Calculated properties

At the DFT-PBEsol level, the (10-11) surface of FePd2Be15 (space group P3m1) shows a surface energy of 2.35 J/m².
At the a learned potential, on a structure that the potential relaxed and DFT didn't level, Mg2Te (space group Fm-3m) shows a volume by a learned potential, on a structure that it relaxed and DFT didn't of 29.71 Å³ per atom, a formation energy by a learned potential, on a structure that it relaxed and DFT didn't of -0.105 eV per atom and an energy above rivals by a learned potential, on a structure that it relaxed and DFT didn't of 608 meV per atom.
According to r2SCAN+rVV10, LiVS2 (space group P63mc) has a volume of 15.6 Å³ per atom. As measured, LiVS2 (P-3m1) has a volume of 15.19 Å³/atom (diffraction).
According to DFT-r2SCAN, Ag2ZnPtO4 (space group P2/c) (temperature: 300, grain: 50) has a lattice thermal conductivity in its best direction at 300 K by the Boltzmann equation in r2SCAN of 17.02 W/(m K), a mean lattice thermal conductivity with one isotope of each element at 300 K by the Boltzmann equation in r2SCAN of 11.56 W/(m K), a share of the heat-carrying phonons' scattering that is by four-phonon collisions at 300 K by the Boltzmann equation in r2SCAN of 19.8 %, a free path beyond which half of the heat is carried at 300 K by the Boltzmann equation in r2SCAN of 98.1 nm, a lattice thermal conductivity along a at 300 K by the Boltzmann equation in r2SCAN of 16.46 W/(m K) and a lattice thermal conductivity along b at 300 K by the Boltzmann equation in r2SCAN of 7.19 W/(m K).
According to DFT-r2SCAN, KBaBi (space group P63/mmc) has a density of 5.21 g/cm³, an energy above competing phases of -51 meV/atom and a cohesive energy of 2.66 eV/atom.
At the DFT-r2SCAN level, Sc2TiN3 (space group P-3m1) shows a calculated band gap of 0.00 eV.
At the DFT-PBEsol level, TiVRe2 (space group Fm-3m) shows a phonon-limited resistivity at 300 K along the best direction of 6.21 μΩ cm, a ratio of the highest to the lowest resistivity by direction of 1.00, a phonon-limited resistivity at 77 K by Ziman's formula of 0.66 μΩ cm, a rise of the phonon-limited resistivity with temperature at 300 K of 0.390 % per K, a Drude lifetime of the electrons at 300 K of 16.3 fs and a plasma energy in PBEsol of 6.96 eV.
According to DFT-PBEsol, a NbN(01-18) slab (space group R-3m) has a surface energy of 2.03 J/m².
According to the Boltzmann equation for a metal (on r2SCAN's electron-phonon coupling, with PBEsol's spin-orbit correction), TiW2C3 (space group P63/mmc) (spin-orbit: if heavy) has a phonon-limited resistivity at 300 K of 28.76 μΩ cm, a phonon-limited resistivity at 300 K along the best direction in r2SCAN, with any correction for spin-orbit coupling of 24.03 μΩ cm, a ratio of the highest to the lowest resistivity by direction in r2SCAN, with any correction for spin-orbit coupling of 1.98, a mean free path of electrons at 300 K in r2SCAN, with any correction for spin-orbit coupling of 14.1 nm, a Drude lifetime of the electrons at 300 K in r2SCAN, with any correction for spin-orbit coupling of 28.7 fs and a resistivity at 300 K of a square wire 8 nm wide in r2SCAN, with any correction for spin-orbit coupling of 51.5 μΩ cm.
At the DFT-r2SCAN level, CdZnSn2GeTe3Se2 (space group P3m1) shows a volume of 29.5 Å³ per atom.
At the DFT-r2SCAN level, Y3IrO6 (space group R-3) shows a magnetic moment of 0.00 μB per atom.
At the r2SCAN+rVV10 level, Sr3NiO4 (space group Pmmm) shows a volume of 14.7 Å³ per atom.
At the DFT-r2SCAN level, K4PdAu5 (space group C2/m) shows a magnetic moment of 0.00 μB per atom.
At the DFT-r2SCAN level, Mg2Sn(CN2)N2 (space group P-3m1) shows a static dielectric constant of 14.7.
According to r2SCAN+U, Li4MoO5 (space group P-1) has a bulk modulus of 88 GPa.
At the DFT-r2SCAN level, KCo2Al8Si (space group Cmmm) shows a formation energy of -0.30 eV per atom.